Simulation summary

Formula, Symmetry, Case, Functional, Remark, Result, expt.
trigonal Na₂PdNiH₆, P3̄m1, -, TPSS, doubtful: it includes the strain energy of another functional's geometry, formation energy from the elements -0.1 eV atom⁻¹, -
rhombohedral TiSn₃S₇Se, R3m, -2% uniaxial strain along [0001], WC, -, harmonic average of the effective mass of holes over crystal directions 0.836 m_e, -
orthorhombic Li₉BiSb₂, Immm, "+1.5% biaxial strain in the (001) plane, other dimensions held", DFT-HSE06, doubtful, average electron effective mass 0.33 m_e, -
orthorhombic Cu₂TlAlSe₄, Aem2, -, TM, -, N(E) within ~0.4 eV of EF 0.171 states/eV per atom, -
rhombohedral In₃AlP₄, R3̄m, -1.5% uniaxial strain along [0001], DFT-HSE06, -, N(E) within ~0.2 eV of EF 0.352 states/eV per atom, -
tetragonal Ca₃CuN₂O, P4/mmm, +2% uniaxial strain along [001], v2-sregTM, -, N(E) within ~0.2 eV of EF 0.550 states/eV per atom, -
NiAs-type scandium monotelluride, P6₃/mmc, -, DFT-HSE06, -, N(E) within ~0.2 eV of EF 0.473 states/eV per atom, -
rhombohedral Ca₂Ni₃Ga, R3̄m, -, DFT-r2SCAN, -, formation energy from the elements -0.3 eV atom⁻¹, -
monoclinic Sn₃Se₅Te, Cm, -, r2SCAN+D3(BJ), -, N(E) within ~0.2 eV of EF 0.448 states/eV per atom, -
Bi3S3O2, I4/mmm, at 4 GPa, HSE06+D3, -, cell volume per atom 19 Å3/atom, Bi3S3O2 (I4/mmm) at ambient pressure: volume = 20.31 Å³/atom (diffraction)
monoclinic NiRuGe₂, P2₁/m, -, DFT-HSE06, -, calculated band gap 0.0 eV, -
PdNi4Cu4In3, P3m1, at 3 GPa, r2SCAN-L, -, N(E) within ~0.4 eV of EF 0.520 states/eV per atom, -
Sc4Sn3Ge, Pmm2, -, r2SCAN-L, -, N(E) within ~0.2 eV of EF 0.583 states/eV per atom, -
hexagonal SrAuAs, P6̄m2, -, TM, -, N(E) within ~0.2 eV of EF 0.246 states/eV per atom; mean carrier speed at the Fermi energy 3.918 10⁵ m/s, -
monoclinic C₂H₆Mg, P2₁/c, -, PET-MAD-S 1.6+D3(BJ) (machine-learned potential), -, cell volume per atom 8 Å3/atom, -
monoclinic La₃Ru₂Ge₃, C2/m, -, DFT-r2SCAN, -, N(E) within ~0.2 eV of EF 0.473 states/eV per atom, -
tetragonal In₄PSb₃, I4̄2m, -, SOGGA, -, cell volume per atom 32 Å3/atom, -
trigonal PtSn₂Nb₂S₁₀, P3̄m1, at 4 GPa, r2SCAN+D3(BJ), -, N(E) within ~0.4 eV of EF 0.252 states/eV per atom, -
monoclinic Sr₂CaCoS₆, P2₁/c, spins alternating (001) planes, DFT-PBEsol, -, N(E) within ~0.4 eV of EF 0.740 states/eV per atom; largest atomic spin magnetic moment 0.432 μ_B; energy relative to the ferromagnetically initialized state 8.13 meV per Co atom, -
Mn3AuN, P-4m2, -, MACE-MPA-0 (machine-learned potential), -, "G_Hill 71.74 GPa; Young's modulus E in the Hill approximation 180.8 GPa; Poisson's ratio from the Hill-averaged bulk and shear moduli 0.260; longitudinal wave velocity of the polycrystalline aggregate 4.718 km/s; speed of sound (shear waves, polycrystal) 2.685 km/s; Debye temperature from elastic constants 382.5 K", -
monoclinic Pd₇Al₃, C2/m, -2.4% biaxial strain in the (010) plane, DFT-r2SCAN, -, longest Al–X distance (X = first-shell neighbor) 3.091 angstrom; lattice strain perpendicular to the (010) planes 2.776 %, -
BiInO3, Pna21, +2.25% biaxial strain in the (100) plane, DFT-r2SCAN, -, lowest photon energy hν with α ≥ 10 μm⁻¹ 3.591 eV; reflectance at 589 nm 17.70 %; real refractive index (589 nm) 2.453; extinction coefficient k at 589 nm 0.000; real refractive index (193 nm) 1.969; extinction coefficient k at 193 nm 1.456, -
orthorhombic Nb₄ReMo, Cmmm, -, PET-OMat-S (machine-learned potential), without LO-TO splitting, maximum zone-center phonon frequency (no LO-TO splitting) 244 cm^-1, -
orthorhombic HfRuGe, Pnma, "+1% biaxial strain in the (100) plane, other dimensions held", DFT-r2SCAN, -, N(E) within ~0.4 eV of EF 0.339 states/eV per atom; E(ε) − E(0) 4.834 meV per atom; half-trace of the in-plane stress tensor (compression negative) 4.681 GPa, -
monoclinic Sn₃Si₂GeN₈, Cm, at 10 GPa, vdW-DF-cx, -, average electron effective mass 0.30 m_e, -
cubic YRhZn₄, F4̄3m, -, r2SCAN+rVV10, -, calculated band gap 0.4 eV, -
trigonal CdHgSSe, P3m1, -, PBEsol+D3(BJ), -, lowest optical phonon frequency at Γ (imaginary shown as negative) 19.50 cm^-1, -
monoclinic lead manganese tungstate, C2/m, -, DFT-r2SCAN, -, cell volume per atom 13 Å3/atom, -
ZrTi2SnS8, P3m1, -, DFT-r2SCAN, -, harmonic average of the effective mass of holes over crystal directions 1.040 m_e, -
monoclinic LiLa₂TaO₆, P2₁/c, -, DFT-HSE06, -, calculated minimum direct band gap 5.672 eV, -
rhombohedral Ga₃Al₂P₄As, R3m, -, MS1, -, calculated band gap 1.6 eV, -
rhombohedral LuGe₃O₆H₃, R3m, -, DFT-r2SCAN, -, calculated band gap 2.4 eV, -